Simulation summary

crystal & symmetry & system & experiment & method & result \\
\hline
Nb$_{5}$Si$_{3}$ & I4/mcm, #140 & - & - & DFT (r2SCAN) & net spin moment 0.00 μB/atom \\
2H-TaNaS$_{2}$ & - & temperature: 300 & - & Boltzmann equation in PET-MAD, on a structure that the potential relaxed and DFT didn't & average lattice thermal conductivity at 300 K from the Boltzmann transport equation with a machine-learned potential 14.39 W/(m·K); lattice contribution to the thermal conductivity at 300 K, maximum over all directions (Boltzmann transport, machine-learnt potential) 18.65 W/(m·K); min. principal κ$_{L}$ (300 K, BTE, MLIP) 5.88 W/(m·K); lattice thermal conductivity anisotropy ratio κ$_{max}$/κ$_{min}$ at 300 K (BTE, machine-learned potential) 3.17; average isotopically pure lattice thermal conductivity at 300 K (BTE, machine-learning potential) 14.45 W/(m·K); MLIP-BTE average phonon linewidth normalized by frequency at 300 K 1.0 % \\
Ga$_{7}$Pd$_{3}$ & Im-3m, #229 & - & - & PBEsol, at 300 K with vibrations & V(300 K) from PBEsol including phonons 16.87 Å3/atom \\
VBaLiO$_{4}$ & I-4, #82 & - & - & r²SCAN, for one domain at 0 K & absolute c-axis piezoelectric strain coefficient d$_{33}$ 0.0 pC/N \\
NaSrAu2Sb2 & P-3m1 & - & - & r²SCAN+rVV10 & net spin moment 0.00 μB/atom \\
Ta$_{3}$SeS$_{5}$ & P31m, #157 & - & - & r²SCAN+rVV10 & width of the hyperbolic energy window 0.29 eV; CIELAB chroma C*$_{ab}$ 24; CIELAB L* 71; a* (+ red, − green) -1; b* 24; minimum plasma energy over polarizations 1.75 eV \\
ZnMnCaAs$_{2}$ & P3m1, #156 & - & - & hybrid DFT (HSE06) & theoretical VBM–CBM gap 1.27 eV \\
WO3 & Cmcm & - & WO3 (P21/c): size of the birefringence 0.42 (single crystal, 298 K, maximum birefringence, modified Chaulnes method), refractive index 2.5 (single crystal, 298 K, mean of principal indices, modified Chaulnes method) & r²SCAN, of the electrons alone, at long wavelengths & n$_{max}$ − n$_{min}$ 0.322; index of refraction (n) 2.272 \\
Ga$_{5}$FeSc & P4/mmm, #123 & - & - & DFT (r2SCAN) & net spin moment 0.00 μB/atom \\
Zr$_{3}$P & Pnma, #62 & - & - & PBEsol, at 300 K with vibrations & V(300 K) from PBEsol including phonons 19.36 Å3/atom \\
Ga$_{5}$Zn$_{2}$Au$_{4}$Ca$_{3}$ & Immm, #71 & - & - & PBEsol, quasi-harmonic to first order & PBEsol coefficient of linear thermal expansion (CLTE) at 300 K, averaged over the three axes 18.1 10⁻⁶/K; mode-averaged Grüneisen parameter at 300 K calculated with the PBEsol functional 1.98; thermal pressure coefficient αK_T at 300 K (PBEsol) 4.24 MPa/K \\
BiYI$_{6}$ & R3, #146 & - & - & DFT (r2SCAN) & enthalpy of formation -1.09 eV per atom \\
K2Ta3Br9 & C2/m & - & - & r²SCAN+rVV10 & enthalpy of formation -1.31 eV per atom \\
ScRa$_{2}$AsO$_{6}$ & Fm-3m, #225 & - & - & DFT (r2SCAN) & static relative permittivity 34.6 \\
WZr$_{2}$O$_{6}$F$_{2}$ & Cmm2, #35 & - & - & r²SCAN+rVV10 & static relative permittivity 20.3 \\
Hf$_{3}$K$_{4}$Se$_{14}$ & C2/c, #15 & - & band gap 2.02 eV (optical) & hybrid DFT (HSE06) & theoretical smallest direct gap 2.30 eV \\